Calculated properties

compound  space group  system  observed  theory  remark  result
SnSi5Ge6  Pm  -1.6% uniaxial strain along [100]  -  GLLB-SC  -  directionally averaged hole effective mass (harmonic mean) 0.163 m_e
Al₄TeSe₂S  P3m1, #156  shear strain of +0.75% between the [1-100] and [0001] directions  -  PET-OMAD-S+D3(BJ) (machine-learned potential)  without LO-TO splitting  highest optical phonon frequency at Γ 457 cm⁻¹
W₂MoReS₈  Pmm2, #25  -  -  PBE+D3(BJ)  -  volume per atom 17.3 A^3/atom
CuCo₂BiO₄  C2/m, #12  pressurized to 20 GPa  -  PBEsol  doubtful  electronic density of states near the Fermi level (within about 0.2 eV) 0.301 states/eV per atom
Sc₂Ni₂Sn  P4/mbm, #127  -  volume 17.00 Å³/atom (diffraction)  PBE  -  volume per atom 17.2 A^3/atom
Zn₂SiO₄-II  -  -1.5% (001) biaxial strain  -  mBJ  -  electron band mass 0.43 m_e
Ti₂P₄S  P-6m2, #187  -  -  PET-OMAD-S (machine-learned potential)  without LO-TO splitting  highest optical phonon frequency at Γ 489 cm⁻¹
TaNb₂C₃  R32, #155  -  -  PBEsol  without LO-TO splitting  highest optical phonon frequency at Γ 524 cm⁻¹
monoclinic In₂Ge₂O₇  -  shear strain of +1.8% between the [100] and [010] directions  -  PBEsol  -  avg. NN distance rNN 1.821 Å; shortest O–X distance (X in the first shell) 1.733 Å; distance from oxygen to the furthest atom in its first coordination sphere 1.767 Å
AlBN2  P-4m2  +3.6% shear strain between [100] and [001]  -  PBEsol  -  wavenumber of the lowest-lying optical phonon at the Brillouin zone centre (negative if imaginary) 423.0 cm⁻¹; average electronic part of the relative permittivity 4.870
VHfNbO6  Cm  -  -  PET-OMat-S (machine-learned potential)  -  volume per atom 12.9 A^3/atom
In₄BSc₃N₈  P3m1, #156  -  -  LDA  -  electron band mass 0.20 m_e
Ba₂ZrPbO₆  P4/mmm, #123  -0.5% (110) biaxial strain  -  vdW-DF-C09  doubtful  directionally averaged hole effective mass (harmonic mean) 1.169 m_e
RbInTi2O6  I-42m  at 4 GPa  -  PBE  -  computed bandgap 1.76 eV
In₆AlP₅As₂  R3m, #160  under biaxial strain of +3% in the (0001) plane, other dimensions fixed  -  LAK  -  directionally averaged hole effective mass (harmonic mean) 0.220 m_e
marcasite FeS₂  Pnnm, #58  -1.5% (001) biaxial strain  -  GW (G₀W₀@PBEsol)  doubtful: the step to a band edge, which was taken from another method's bands, may not hold here  computed bandgap 0.68 eV
Al₂AsSb  P3m1, #156  -  -  PBE  -  bulk modulus B0 56 GPa
Ag₄Cr₃MnO₈  C2/m, #12  -  -  PBE+U  -  volume per atom 12.7 A^3/atom
anatase HfO₂  I4₁/amd, #141  -  HfO2 (monoclinic, P21/c): smallest direct gap 5.61 eV (powder, 300 K, diffuse reflectance)  GW (G₀W₀@PBE)  -  computed minimum direct band gap 6.567 eV
CoNi₄Si₁₀  R-3m, #166  +2.4% (0001) biaxial strain  -  BLYP  -  electronic density of states near the Fermi level (within about 0.4 eV) 0.240 states/eV per atom
hexagonal GaTe  P6₃/mmc, #194  -  GaTe (P63/mmc): smallest direct gap 1.45 eV (film, optical transmission)  r²SCAN+D3(BJ)  -  computed bandgap 0.25 eV
SiO2  P6222  +1% uniaxial strain along [11-20]  unstrained SiO2 (P6222): volume 13.23 Å³/atom (diffraction)  PET-OMAD-S (machine-learned potential)  -  volume per atom 13.9 A^3/atom
LuYTa₂O₈  P2, #3  -  -  PBEsol  -  computed minimum direct band gap 4.359 eV
marcasite-type OsP₂  -  +1.6% [010] uniaxial strain  -  PBEsol  -  computed minimum direct band gap 1.137 eV
CdMgS₂  P3m1, #156  -  -  PBE0@PBE  -  computed bandgap 3.55 eV
CO₂  Pna2₁, #33  -  -  SevenNet-0 (machine-learned potential)  -  formation energy from the elements -0.90 eV atom⁻¹
Cs₂PtC₂  P-3m1, #164  -  -  PBEsol  -  electron band mass 0.31 m_e
HfSiC₂  R3m, #160  -  -  PBE  -  computed bandgap 1.24 eV
V₃AlC₂  P6₃/mmc, #194  -  -  PBEsol  -  electronic density of states near the Fermi level (within about 0.4 eV) 0.497 states/eV per atom
YSc₆InN₈  Pm, #6  -  -  LDA  -  formation energy from the elements -1.97 eV atom⁻¹
Na₄AgCoO₄  Pmn2₁, #31  -  -  PBE+U  -  net magnetization 0.00 μ_B/atom
TaPtS₄  -  freestanding sheet, strained +1.5% along both in-plane axes  -  RPBE+SOC  -  computed bandgap 0.00 eV